Computed values

At the r2SCAN+rVV10 level, CaMg$_{2}$P$_{2}$ (P-3m1) shows a highest AO figure of merit for longitudinal acoustic waves of 1.29 10⁻¹⁵ s³/kg, a Brillouin figure (n⁷p²/ρv)_max of 158 10⁻⁹ m² s/kg, a pressure derivative of the average refractive index (dn/dP) of 2.42 10⁻³ per GPa and a maximum stress-optic constant C of 8.76 per TPa.
At the anisotropic Eliashberg theory in r2SCAN level, γ''-NbNi$_{3}$ shows an anisotropic Eliashberg T$_{c}$ (r2SCAN) of 0.0 K.
At the r2SCAN level, the (21-32) surface of Nb5Ge3C (P63/mcm) shows a specific surface energy of 2.2 J m-2.
According to r2SCANh, LuTa$_{7}$O$_{19}$ (P-6c2) has a V/N of 12 A^3/atom.
At the r2SCAN level, In$_{2}$O(PO$_{4}$) (P-1) shows a calculated lowest direct bandgap of 2.97 eV.
According to r2SCAN+rVV10, without spin-orbit coupling, over all directions, CdGeN$_{2}$ (cadmium germanium nitride) (Pna2$_{1}$) has an effective mass of electrons of 0.16 mₑ.
According to r2SCANh, ZnSc2O4 (Fd-3m) has a static dielectric constant of 15.
At the Boltzmann equation in the hybrid HSE06 level, AgHg2InTe4 (I-42m) (temperature: 300) (remark: k-mesh untested) shows an average κ$_{L}$ at 300 K (HSE06, BTE) of 1.32 W/(m K), a lattice contribution to the thermal conductivity at 300 K, minimized over direction (Boltzmann equation, HSE06 hybrid functional) of 1.24 W/(m K) and a highest-to-lowest directional ratio of lattice thermal conductivity κ$_{l}$ at 300 K obtained by solving the BTE with HSE06 of 1.10.
At the r2SCAN+U level, 12R-Ba₄CeMn₃O₁₂ shows a highest magnetic moment on any atom of 2.55 Bohr magnetons, a spontaneous magnetization of 0.00 T and a lowest energy among non-FM spin configurations, referenced to FM of -28 meV per magnetic atom.
According to r2SCAN+rVV10, ZnHfN$_{2}$ (P3m1) has a highest AO figure of merit for longitudinal acoustic waves of 3.34 10⁻¹⁵ s³/kg, a Brillouin figure (n⁷p²/ρv)_max of 70.9 10⁻⁹ m² s/kg, a pressure derivative of the average refractive index (dn/dP) of -1.16 10⁻³ per GPa and a maximum stress-optic constant C of 8.50 per TPa.
At the r2SCAN level, Zn$_{2}$Te$_{3}$O$_{8}$ (C2/c) shows a shear elastic modulus of 21 GPa and an E of 54 GPa.
According to r2SCAN+rVV10, Bi12TiO20 (I23) has a V/N of 16 A^3/atom. Experimentally, it has a volume of 16.09 Å³/atom (293 K, diffraction).
At the r2SCAN with independent particles and HSE06's gap, at 589 nm level, YAlGeO5 (Pbam) shows a double refraction at 589 nm (if that is longer than the direct-gap wavelength) of 0.047 and a n at 589 nm (for ħω < direct E$_{g}$) of 1.87.
According to r2SCAN, Mn$_{13}$Fe$_{3}$ (Amm2) has a shear elastic modulus of 55 GPa and an E of 137 GPa.
At the HSE06 level, Ca2AgCoN2 (Pmmm) shows a calculated lowest direct bandgap of 1.05 eV.
At the r2SCAN level, Y$_{6}$Tl$_{2}$C (Fm-3m) shows a ρ$_{calc}$ of 6.74 g/cc, an E$_{compound}$ − E$_{competing}$ phases of 34 meV/atom, an E$_{coh}$ of 4.52 eV/atom and a density of states at the Fermi level of 0.52 per eV per atom.
According to HSE06, Mn$_{5}$PdS$_{8}$ (F-43m) has a calculated band gap E$_{g}$ of 0.0 eV.
At the r2SCAN+rVV10 level, K3In4Bi4 (C2/m) shows a formation enthalpy of -0.3 eV/atom.
According to r2SCAN+rVV10, calibrated, Sn4SbSe7 (Cm) (element: Sn) has an isomer shift δ(¹¹⁹Sn) of 2.83 mm/s.
At the r2SCAN level, the (010) surface of RaVSe3 (Cmc21) shows a specific surface energy of 0.3 J m-2.
At the r2SCAN level, sudburyite (palladium antimonide) (P6$_{3}$/mmc) shows a V/N of 21 A^3/atom. When PdSb (P63/mmc) is measured, the volume is 20.10 Å³/atom (diffraction).
At the r2SCAN+rVV10 level, Sr(N$_{3}$)$_{2}$ (strontium azide) (Fddd) shows a shear elastic modulus of 20 GPa and an E of 52 GPa.
At the r2SCAN+D4 level, Ge$_{2}$SiP$_{3}$ (C2/m) shows a V/N of 21 A^3/atom.
According to r2SCAN+U, SrCu2O3 (Cmmm) has a total magnetic moment per atom of 0.0 μ_B/atom.
According to r2SCAN, ScMoB$_{4}$ (P6/mmm) has a shear elastic modulus of 221 GPa and an E of 512 GPa.
At the r2SCAN with independent particles and HSE06's gap, at long wavelengths level, olivine NaYGeO$_{4}$ shows a Δn(ω→0) in the IPA of 0.028 and a n(0) (IPA) of 1.72.
At the r2SCAN level, Ti$_{3}$Rh$_{2}$In$_{3}$ (P-62m) shows a r2SCAN λ⟨ω²⟩ with spin-orbit correction where applied of 115 meV² and a logarithmic average phonon frequency ω$_{log}$ of 18.2 meV.
At the r2SCAN level, B-type scandia (C2/m) shows a ρ$_{calc}$ of 4.14 g/cc, an E$_{compound}$ − E$_{competing}$ phases of 66 meV/atom and an E$_{coh}$ of 7.11 eV/atom. Experiment gives Sc2O3 (C2/m) a density of 4.163 g/cm³ (monoclinic). Experiment gives Sc2O3 (Ia-3) a cohesive energy of 7.07 eV per atom (heats of formation).
At the HSE06 level, Zn$_{3}$Ga$_{2}$O$_{6}$ (R3m) shows a calculated lowest direct bandgap of 2.80 eV and a calculated band gap with SOC of 2.79 eV.
At the r2SCAN level, YCu4P3 (P4/nmm) shows a V/N of 15 A^3/atom.
According to r2SCAN+rVV10, Ag$_{2}$HgSiS$_{4}$ (Pmn2$_{1}$) has a ρ$_{calc}$ of 5.40 g/cc, an E$_{compound}$ − E$_{competing}$ phases of -6 meV/atom and an E$_{coh}$ of 3.44 eV/atom.
According to HSE06, CsKTiO$_{3}$ (C2/c) has a calculated band gap E$_{g}$ of 5.5 eV.